First-principles data

[PET-OMat-S (machine-learned potential)] InAgS in Pmmm, at 15 GPa: mean atomic volume = 20.2 Å³/atom
[PBE] Rb2PdTe2 in Immm, -1.5% biaxial strain in the (001) plane: mean atomic volume = 36.3 Å³/atom
[PBE] B3 AgCl, +3% uniaxial strain along [110]: mean atomic volume = 27.8 Å³/atom [lab value: unstrained AgCl (Fm-3m): volume 21.33 Å³/atom (diffraction)]
[r²SCAN] CoNi3Si8 in Pmmm, -2% biaxial strain in the (001) plane: mean atomic volume = 12.4 Å³/atom
[PBEsol] Sc2GaN3 in Immm: mean atomic volume = 10.6 Å³/atom
[PET-OMat-S (machine-learned potential)] C14 ScRu2, +2.25% biaxial strain in the (10-10) plane: mean atomic volume = 16.7 Å³/atom
[optB88-vdW] wurtzite CdSe in P63mc: mean atomic volume = 29.7 Å³/atom [lab value: volume 28.05 Å³/atom (diffraction)]
[PBEsol] TaAs in P63/mmc: mean atomic volume = 17.1 Å³/atom